Calculations on sodium hydrogen fluoride (NaHF2) (R-3m) with PBEsol yield a volume per atom of 12 Å3/atom. As measured, it has a volume of 11.98 Å³/atom (diffraction).
With PBE, we obtain for zinc-blende BeS (F-43m) a volume per atom of 15 Å3/atom.
Calculations on Al3PAs2 (P3m1) (+1% (10-10) biaxial strain) with PBEsol yield a volume per atom of 22 Å3/atom.
With PBEsol, we obtain for alpha-cristobalite SiO2 (P41212) a volume per atom of 15 Å3/atom. In the lab, it shows a volume of 14.11 Å³/atom (10 K, diffraction).